DFT results

SnSi2Ge3 (space group I-4m2, No. 119), ε_[001] = +2%, uniaxial / DFT (r2SCAN) / unit-cell edge length a 4.027 angstrom / lattice parameter c 17.59 angstrom / density 4.573 g/cm³ / nearest-neighbor distance averaged over all atoms 2.461 angstrom / smallest first-neighbour distance of germanium 2.430 angstrom / maximum distance from Ge to its first-shell neighbors 2.606 angstrom
RuRh5 (space group P2/m, No. 10) / DFT (r2SCAN) / unit-cell edge length a 3.795 angstrom / unit-cell edge length b 3.800 angstrom / lattice parameter c 5.997 angstrom / density 12.46 g/cm³ / nearest-neighbor distance averaged over all atoms 2.661 angstrom / mean interatomic distance between ruthenium and its 12 nearest neighbouring atoms 2.672 angstrom
CuAl2-type AgIn2 / DFT (r2SCAN) (remark: doubtful: the k-mesh, or the interpolation on it, may be too coarse) / unit-cell edge length a 6.853 angstrom / lattice parameter c 5.736 angstrom / nearest-neighbor distance averaged over all atoms 2.930 angstrom; vs measured: a = 6.883, c = 5.615 Å (CuAl2 type)
Ba2MgPd (space group R3m, No. 160) / DFT (r2SCAN) / unit-cell edge length a 4.685 angstrom / lattice parameter c 26.05 angstrom / density 4.080 g/cm³ / nearest-neighbor distance averaged over all atoms 3.114 angstrom
2H-YCuO2 / DFT (r2SCAN) / unit-cell edge length a 3.533 angstrom / lattice parameter c 11.33 angstrom / density 5.002 g/cm³ / nearest-neighbor distance averaged over all atoms 1.927 angstrom / smallest first-neighbour distance of copper 1.808 angstrom / maximum distance from Cu to its first-shell neighbors 1.808 angstrom; vs measured: a = 3.522, c = 11.42 Å (powder)
magnesium boron nitride (space group P4/mmm, No. 123), (001) in-plane biaxial strain of +1% / DFT (r2SCAN) / unit-cell edge length a 3.108 angstrom / lattice parameter c 7.819 angstrom / density 2.765 g/cm³ / nearest-neighbor distance averaged over all atoms 1.750 angstrom / smallest first-neighbour distance of magnesium 2.009 angstrom / maximum distance from Mg to its first-shell neighbors 2.267 angstrom; vs measured: Mg3BN3 (hexagonal, Mg3BN3(I), low-pressure phase, P63/mmc): density 2.39 g/cm³
ZnHfSb (space group P4/nmm, No. 129) / DFT (r2SCAN) / unit-cell edge length a 4.303 angstrom / lattice parameter c 6.817 angstrom / density 9.619 g/cm³ / nearest-neighbor distance averaged over all atoms 2.787 angstrom
ScIn2N3 (space group P3m1, No. 156), (0001) in-plane biaxial strain of +1% / DFT (r2SCAN) / unit-cell edge length a 3.553 angstrom / lattice parameter c 8.483 angstrom / density 5.670 g/cm³ / nearest-neighbor distance averaged over all atoms 2.138 angstrom / smallest first-neighbour distance of indium 2.165 angstrom / maximum distance from In to its first-shell neighbors 2.182 angstrom